formula & space group & case & theory & remark & result & experimental value \\
\hline
diarsenic tritelluride & C2/m & - & revPBE+D3(BJ) & without LO-TO splitting & ω_max(Γ) 195 cm⁻¹ & highest zone-centre phonon 200 cm⁻¹ (alpha, monoclinic, powder, 300 K, Raman spectroscopy) \\
intermetallic AgAuSn & I4/mmm & - & PBEsol & - & K0 99 GPa & - \\
GaB2N2P & P3m1 & P = 4 GPa & GLLB-SC & - & direction-averaged hole mass mh (harmonic mean) 0.380 mₑ & - \\
Si5Ge3 & P-43m & P = 2 GPa & HSE06 & - & computed Eg (direct) 1.002 eV & - \\